Simulation summary

compound & space group & case & theory & remark & computed Eg^dir [eV] & observed \\
\hline
CdZn3S4 & Pmm2 & - & HSE06 & - & 2.909 & Cd0.25Zn0.75S (alloy, P63mc): band gap 3.2 eV (film, optical absorption) \\
In4AlN5 & Imm2, No. 44 & +1.2% uniaxial strain along [010] & LDA & doubtful: the gap is so narrow that the bands may be crossed or inverted & 0.074 & - \\